Task: estimate the LAK result for Ni3Ag2CuSn2 (Pmm2) (+2% biaxial strain in the (001) plane).
Answer: N(E) within ~0.2 eV of EF 0.468 states/eV per atom

Q: What does DFT-PBEsol give for SrLa (P-6m2, no. 187)?
A: The E_form is 0.16 eV atom⁻¹.

Q: What does DFT-PBEsol give for Cd2ZnTe3 (Imm2, no. 44) ((010)-plane biaxial strain: -3%)?
A: The average electron effective mass is 0.07 m0.

Q: What does DFT-PBEsol give for TaCoAl2 (P4/mmm)?
A: The computed band gap is 0.00 eV.

As measured, LiTaO3 (rhombohedral, R3c) has a formation enthalpy of -1416 kJ/mol (powder, 298 K, oxide melt solution calorimetry with thermochemical cycle).
Task: estimate the DFT-r2SCAN result for ilmenite-type LiTaO3.
Answer: E_form -2.89 eV atom⁻¹

Q: What does DFT-PBEsol give for ordered Sn0.4Ge0.6Te (C2/m, no. 12)?
A: The cell volume per atom is 27.8 Å³ per atom.

Task: estimate the GFN1-xTB (tight binding) result for ordered AlP0.75Sb0.25 (Cm, no. 8) (fixed Ga4P3Sb cell).
Answer: lowest optical phonon frequency at Γ (imaginary shown as negative) 56.24 cm^-1

Q: What does DFT-PBE give for zircon-type ScPO4 ((001)-plane biaxial strain: -1%)?
A: The elastic strain energy is 1.843 meV per atom and the average in-plane stress (tensile positive) is -2.397 GPa.

Experimentally, unstrained MgGeO3 (C2/c) has a volume of 10.88 Å³/atom (293 K, diffraction).
Q: What does DFT-PBEsol give for MgGeO3 (Cm, no. 8) (uniaxial strain ε = -0.5% along [100])?
A: The cell volume per atom is 10.8 Å³ per atom.

Task: estimate the HSE06@PBE result for ordered MoS1.25Se0.75 (P3m1, no. 156) (ε_biax = +2% in the (0001) plane, all other strains zero).
Answer: computed direct gap Eg,dir 1.146 eV

Task: estimate the DFT-PBEsol result for PtCu (P4/mmm, no. 123).
Answer: lowest optical phonon frequency at Γ (imaginary shown as negative) 168.1 cm^-1

Task: estimate the DFT-PBEsol result for Ge2NF (Aem2) (remark: doubtful).
Answer: mh* (harmonic average over directions) 0.641 m0

Task: estimate the DFT-r2SCAN result for InY6Li (P-6m2, no. 187).
Answer: cell volume per atom 29.5 Å³ per atom

Experimentally, PbZrO3 (Pbam) has a volume of 14.25 Å³/atom (300 K, diffraction).
Task: estimate the DFT-PBE result for PbZrO3 (Pm-3m, no. 221).
Answer: cell volume per atom 14.7 Å³ per atom

Task: estimate the PET-OMAD-S+D3(BJ) (machine-learned potential) result for YGaN2 (Pmc21, no. 26).
Answer: bulk modulus 138 GPa

Task: estimate the PBE+D3(BJ) result for MoReS3Se (Pm, no. 6) ((001)-plane biaxial strain: +2%).
Answer: N(E) within ~0.4 eV of EF 0.445 states/eV per atom, elastic strain energy 7.044 meV per atom and average in-plane stress (tensile positive) 3.041 GPa